DFT results

DFT (LDA) gives Ca4AsSeSCl [I-4m2] a V/N of 23.7 Å³ per atom.
DFT (LDA) predicts that TlTeH [P-1] has a V/N of 26.6 Å³ per atom.
DFT-HSE06 predicts that YSc2InN [P4/mmm] (+1.5% uniaxial strain along [110]) has a V/N of 19.4 Å³ per atom.
AM05 predicts that Mg6IrCu2 [P-3m1] has a V/N of 17.0 Å³ per atom.
PBE0 predicts that KTlLi4Nb2S8 [Pm] has a V/N of 29.3 Å³ per atom.
MACE-MPA-0 (machine-learned potential) predicts that RhNi2Co3 [P4/mmm] has a V/N of 11.6 Å³ per atom.
In the lab, LaCo2Si2 (I4/mmm) shows a volume of 16.27 Å³/atom (diffraction). DFT-r2SCAN predicts that LaCo2Si2 [Fmmm] has a V/N of 16.0 Å³ per atom.
DFT (LDA) gives aluminum diboride [P6/mmm] a V/N of 8.3 Å³ per atom.
vdW-DF2 predicts that K2SeCl4 [I4/mmm] has a V/N of 30.7 Å³ per atom.
MS0 predicts that Ga4PAs2Sb [R3m] has a V/N of 23.8 Å³ per atom.
SG4 predicts that Nb8Pd [I4/mmm] has a V/N of 17.2 Å³ per atom.
PET-OMat-S (machine-learned potential) predicts that scheelite-type barium tungstate [I41/a] (at 6 GPa) has a V/N of 16.1 Å³ per atom.
optPBE-vdW predicts that PdGeSe4 [P2/m] has a V/N of 23.9 Å³ per atom.
PET-OMat-S (machine-learned potential) gives Na3AuTe2 [R-3c] a V/N of 32.1 Å³ per atom.
DFT-r2SCAN gives Al4As3Bi [P-43m] a V/N of 25.0 Å³ per atom.
DFT (LDA) predicts that Nb2MoO8 [P1] has a V/N of 13.6 Å³ per atom.